formula & symmetry & system & functional & remark & result & experimental value \\
\hline
HfZrS3Se & P3m1 & I substituting for S (site 1 of 3), 1 in 12 & DFT (r2SCAN) & doubtful: the moment doesn't fit the electron count, so bands are partly filled on this k-mesh & net spin magnetization integrated over the cell 0.556 μ_B; highest spin moment of any atom 0.098 μ_B & - \\
Mn (001) surface & Fm-3m & 10.5 Å slab & MEAM (force field) & - & γ_surf 1.59 J/m^2 & - \\
ZrNbN2 & P-6m2 & - & SCAN & - & DOS within ~0.4 eV of EF 0.379 states/eV per atom & - \\
CuSnO2 & P4mm & sheet, 2 layers & PBEsol+U & doubtful & DOS within ~0.2 eV of EF 0.345 states/eV per atom & - \\
In3GaP4 & R3m & - & PBEsol+D3 & - & calculated width of the largest electronic gap close to EF 0.398 eV; calculated E_gap (HOMO-LUMO) 0.398 eV & In0.75Ga0.25P (P63mc): band gap 1.6 eV (nanostructure, 10 K, photoluminescence assigned to band-to-band emission) \\
ScCu2GaO4 & P-3m1 & substitutional Cd on the Ga site (CdGa), 1-in-4 replacement & MACE-MPA-0 (machine-learned potential) & - & energy of substitution 2.25 eV & - \\
WMoS2Te2 & Cm & isolated sheet, 2-layer stack & DFT (LDA) & - & ionization potential 5.06 eV & - \\
Ni2MnGa (100) surface & I4/mmm & 5.7 Å slab & PET-OMat-S (machine-learned potential) & - & γ_surf 1.78 J/m^2 & - \\
Ge3Br2I4 & P-3m1 & neutral I vacancy defect (VI) (site 2 of 2), 36-atom supercell, referenced to the pure elements & DFT (LDA) & doubtful: it includes the strain energy of another functional's geometry & E_form 2.86 eV & - \\
SnPtSe4 & C2/m & isolated sheet, 2-layer stack & PBE+D3(BJ) & - & electron affinity (EA) 4.78 eV & - \\
Hf8Al3Ga & P422 & - & DFT-PBE & - & formation enthalpy -0.30 eV/atom & - \\
PbGeO2 & Pc & isolated sheet, 1L & rev-vdW-DF2 & - & electron affinity (EA) 2.46 eV & - \\